NiGe (P4/nmm) by r2SCAN -> volume 13.0 Å³ per atom [experiment: NiGe (Pnma): volume = 13.40 Å³/atom (diffraction)]